DFT results

Task: estimate the BLYP result for ZnCd₃SeTe₃ (R3m) (remark: doubtful: the gap is so narrow that the bands may be inverted).
Answer: directionally averaged hole effective mass (harmonic mean) 0.113 m₀

Task: estimate the r²SCAN result for BaSr₂MgTe₄ (P2/m).
Answer: formation energy per atom -1.70 eV per atom

Task: estimate the PBEsol+DMFT result for CdMoN₂ (P6₃mc).
Answer: highest long-lived on-site d-electron moment in the paramagnetic (PM) phase 0.000 μ_B, largest unscreened (instantaneous) d-shell local moment 1.668 μ_B and mass enhancement m*/m 1.042

Task: estimate the HSE06+BSE result for Mg₂PN₃ (Cmc2₁) (-0.75% uniaxial strain along [001]).
Answer: EB of the lowest-lying direct exciton 0.605 eV, reflectance at 589 nm 12.69 % and refractive index at 589 nm 2.107

Task: estimate the PBEsol result for FeTi₂S₄ (F4̄3m) (-1.5% biaxial strain in the (111) plane).
Answer: unit-cell parameter a 9.824 angstrom, theoretical density 3.922 g/cm3, mean NN distance 2.247 angstrom, shortest S–neighbor distance in the first coordination shell 2.174 angstrom, maximum distance from S to its first-shell neighbors 2.432 angstrom and perpendicular strain ε⊥ along the (111) normal 1.518 %
Measurements on unstrained FeTi2S4 (heideite, C2/m) find a density of 3.95 g/cm³.

Q: What does LAK give for Ba₂SnO₂S₂ (P2₁/m)?
A: The mean atomic volume is 24.5 Å³/atom.

Task: estimate the HSE06+D3 result for RuO4 (C2/c) (at 3 GPa).
Answer: maximum distance from Ru to its first-shell neighbors 1.668 angstrom and change in cell volume -15.89 %

Q: What does r2SCAN+D4 give for Fr2AsOF5 (I4mm) (-0.8% uniaxial strain along [110])?
A: The mean atomic volume is 21.4 Å³/atom.

Q: What does LDA give for YScN₂ (C2)?
A: The mean atomic volume is 12.5 Å³/atom.

Task: estimate the revTPSS result for Ga₅NSb₄ (Imm2).
Answer: computed band gap 0.00 eV

Q: What does HSE06+D3 give for In₅Ga₃Te₄Se₄ (P3m1) (remark: doubtful: the cell may not be fully relaxed)?
A: The lattice constant c is 34.46 angstrom.

Q: What does HSE06+D3(BJ) give for Ge₃S₄Te₂ (C2/m)?
A: The formation energy per atom is -0.18 eV per atom.

Q: What does r²SCAN give for Sr4Bi3SbO14 (C2/m)?
A: The average Sr-site bond length (first coordination sphere) is 2.645 angstrom.

Q: What does WC give for BaAu₂ (Cmmm)?
A: The computed band gap is 0.00 eV.

Q: What does r²SCAN give for CaLa₂O₄ (Fd3̄m)?
A: The mean atomic volume is 18.6 Å³/atom.

Q: What does QSGW give for MgMnSe₂ (P4̄m2)?
A: The computed band gap is 3.54 eV.

Q: What does PBEsol give for V₂CrMo₃Mn₆ (I4mm) (at 3 GPa)?
A: The average DOS within approximately ±0.4 eV of the Fermi level is 1.073 states/eV per atom.

Task: estimate the CHGNet 0.3.0 (machine-learned potential) result for Ag₃Zn₆Ga₂BO₁₂ (I222) (+2.25% biaxial strain in the (010) plane, other dimensions held).
Answer: strain energy 9.798 meV per atom and avg. in-plane stress (+ = tension) 5.367 GPa

Task: estimate the rev-vdW-DF2 result for PtNO₂F₆ (Cmmm) (+0.8% uniaxial strain along [010]).
Answer: mean atomic volume 12.9 Å³/atom

Q: What does r2SCAN+D3(BJ) give for wurtzstannite Cu₂ZnSnS₄ (at 8 GPa)?
A: The computed minimum vertical band gap is 0.761 eV.

Q: What does PET-OMat-S (machine-learned potential) give for CoB (P6̄m2)?
A: The mean atomic volume is 8.3 Å³/atom.
In the lab, CoB (Pnma) shows a volume of 7.86 Å³/atom (diffraction).

Task: estimate the PBEsol result for HgI (Pm3̄m) (at 0.5 GPa) (remark: doubtful: it includes the strain energy of another functional's geometry).
Answer: enthalpy with the I4/mmm phase taken as zero 234.8 meV per atom

Task: estimate the PBEsol result for Ba₃Zn₂Sn₂Pb₂ (Cm).
Answer: formation energy per atom -0.51 eV per atom

Q: What does HSE06+D3 give for VAsO₅ (P4/nmm)?
A: The energy at which optical absorption first reaches 10 per micrometre is 4.394 eV, the reflectance at 589 nm is 11.00 %, the refractive index at 589 nm is 1.992, the imaginary refractive index (589 nm) is 0.000, the refractive index at 193 nm is 2.123 and the imaginary refractive index (193 nm) is 0.407.